compound  space group  functional  result  measured
BaAu3Al4  P4/mmm, tetragonal  DFT-r2SCAN  permittivity at 633 nm (ε1) -8.5; permittivity at 633 nm (ε2) 10  -
double perovskite Cs2NaLuCl6  -  r2SCAN+rVV10  formation energy -2.52 eV/atom  formation enthalpy -2390 kJ/mol (ideal cryolite (elpasolite), cubic, single crystal, 298 K, solution calorimetry with thermochemical cycle)
C11H14N2O  C2/c  r2SCAN+rVV10  hole mass (along c) 4.7 m_e  -
Ca2MgPt4Ga3  P-4m2, tetragonal  DFT-r2SCAN  plasma frequency 4.09 eV; rms Fermi velocity 5.87 ×10⁵ m/s; resistivity times mean free path 18.2 ×10⁻¹⁶ Ω m²; lowest plasma frequency 3.85 eV; highest plasma frequency 4.21 eV; resistivity times mean free path along best axis 16.4 ×10⁻¹⁶ Ω m²  -